## cubic NaI (space group Fm-3m)
DFT (LDA) results
Poisson's ratio (Voigt–Reuss–Hill average): 0.281
isotropic aggregate VP: 2.946 km/s
aggregate shear-wave velocity VS: 1.626 km/s
elastic Debye temperature θD: 172.2 K
experiment: Poisson's ratio = 0.274 (298.15 K), longitudinal speed of sound = 2.72 km/s (298 K), transverse speed of sound = 1.518 km/s (NaCl structure, polycrystal, derived from elastic constants and density, VRH average), Debye temperature = 156.1 K (rock salt, from elastic constants)

## tetragonal TiAg2Al (space group P4mm)
DFT-PBEsol results
density of electronic states g(E) within roughly 0.2 eV on either side of the Fermi level: 0.618 states/eV per atom
⟨vF⟩: 3.894 10⁵ m/s
GH: 48.27 GPa
E_Hill: 127.8 GPa
C11: 186.8 GPa
C12: 73.70 GPa

## cubic BeTe (space group F-43m), uniaxial strain ε = +0.5% along [111]
PBE+D3(BJ) results
harmonic mean of the directional hole effective masses: 0.269 mₑ

## InAlN2 (space group R3m), +1.6% biaxial strain in the (0001) plane
DFT-PBEsol results
calculated minimum vertical band gap: 0.822 eV
experiment: Al0.5In0.5N (alloy, wurtzite, P63mc): optical gap = 2.56 eV (film, sputtered on sapphire, degenerate n-type 10^20-10^21 cm-3, Burstein-Moss shifted)

## cubic TiCl2 (space group Fm-3m)
DFT (LDA) results
largest local magnetic moment (spin contribution): 1.647 μ_B

## tetragonal SnSi5 (space group I-4m2), -3% equibiaxial strain in (001)
DFT-r2SCAN results
εzz (z normal to the (001) plane): 2.259 %

## hexagonal ZrC2 (space group P6/mmm)
DFT-PBEsol results
density of electronic states g(E) within roughly 0.2 eV on either side of the Fermi level: 0.290 states/eV per atom
⟨vF⟩: 8.575 10⁵ m/s

## A15 Nb3Ga (space group Pm-3n)
PET-OMAD-S (machine-learned potential) results
mean atomic volume: 16.8 Å^3/atom
experiment: volume = 17.21 Å³/atom (diffraction)

## tetragonal HfV3N4 (space group P4/mmm)
DFT-PBEsol results
C33: 568.0 GPa
C44: 123.7 GPa
Poisson's ratio (Voigt–Reuss–Hill average): 0.271
isotropic aggregate VP: 7.698 km/s
aggregate shear-wave velocity VS: 4.314 km/s
elastic Debye temperature θD: 678.1 K

## trigonal SiC (space group P3m1), pressure: 7.5 GPa
DFT-PBEsol results
mean atomic volume: 10.0 Å^3/atom
experiment: SiC (R3m) at ambient pressure: volume = 10.36 Å³/atom (diffraction)

## tetragonal PtRuAgAl (space group I-4m2), fixed TiRuAgAl cell
DFT-PBEsol results
remark: doubtful
largest local magnetic moment (spin contribution): 0.000 μ_B

## zinc-blende AlP, pressure: 8 GPa
WC results
effective mass of electrons: 0.30 mₑ

## tetragonal In2AlP2Sb (space group I-4m2)
DFT-r2SCAN results
harmonic mean of the directional hole effective masses: 0.178 mₑ

## tetragonal SnHgS2 (space group P-4m2)
DFT (LDA) results
remark: without LO-TO splitting
maximum zone-center phonon frequency (no LO-TO splitting): 246 cm^-1

## Ta (space group Im-3m)
DFT-PBEsol results
density of electronic states g(E) within roughly 0.2 eV on either side of the Fermi level: 1.304 states/eV per atom
⟨vF⟩: 6.130 10⁵ m/s
ħω_p (directional average): 9.079 eV
(ρλ)_avg over directions: 4.135 10⁻¹⁶ Ω m²
experiment: plasma energy = 7.2 eV (295 K, Drude fit)

## rock-salt YS, pressure: 1 GPa
DFT-PBEsol results
remark: without LO-TO splitting
maximum zone-center phonon frequency (no LO-TO splitting): 305 cm^-1

## NaMgAs (space group P4/nmm), -1% biaxial strain in the (001) plane
DFT (LDA) results
calculated band gap: 1.10 eV

## hexagonal SiSn (space group P-6m2)
GW (G0W0 from PBE) results
calculated band gap: 0.50 eV

## ZrTaSi2 (space group P4/mmm)
DFT-PBE results
density of electronic states g(E) within roughly 0.2 eV on either side of the Fermi level: 0.522 states/eV per atom
⟨vF⟩: 4.615 10⁵ m/s

## hexagonal diamond Si (space group P63/mmc)
DFT-PBEsol results
bulk modulus B: 94 GPa
experiment: Si (Fd-3m): bulk modulus = 98 GPa (isothermal)

## tetragonal KLiSe (space group P4/nmm), fixed KLiTe cell
DFT-PBEsol results
calculated band gap: 1.93 eV

## zinc-blende GaP, under biaxial strain of -2.25% in the (001) plane, other dimensions fixed
PET-OMAD-S (machine-learned potential) results
E(ε) − E(0): 11.89 meV per atom
avg. in-plane stress (+ = tension): -4.419 GPa

## rock-salt CaSe (space group Fm-3m), at 2 GPa
DFT-PBEsol results
C44: 27.54 GPa
Poisson's ratio (Voigt–Reuss–Hill average): 0.242
isotropic aggregate VP: 5.221 km/s
aggregate shear-wave velocity VS: 3.047 km/s
elastic Debye temperature θD: 347.0 K

## tetragonal Nb2W2CN (space group P4mm)
DFT-r2SCAN results
density of electronic states g(E) within roughly 0.2 eV on either side of the Fermi level: 0.310 states/eV per atom